First-principles data

Dion–Jacobson RbLaTa₂O₇ by r2SCAN+rVV10 => magnetic moment 0.00 μB/atom
Rb₂PdI₅Br (space group Fmm2) by r2SCAN+rVV10 => magnetic moment 0.00 μB/atom
NiCo₂FeSe₈ (space group P-1) by r2SCAN+rVV10 => magnetic moment 0.33 μB/atom
AgCa₂LaSe₄ (space group I4/mmm) by DFT-r2SCAN => magnetic moment 0.00 μB/atom
RbScS2 (space group R-3m) by r2SCAN+rVV10 => magnetic moment 0.00 μB/atom
PaOF₃ (space group P4₁22) by DFT-r2SCAN => magnetic moment 0.00 μB/atom
La2CuCrO6 (space group R-3) by r2SCAN+rVV10 => magnetic moment 0.10 μB/atom
rhombohedral CrCl3 (space group R-3) by r2SCAN+U+rVV10 (remark: the magnetic order is undecided) => magnetic moment 0.75 μB/atom [observed: saturation moment per atom 0.72 μB (in a saturating field, magnetometry)]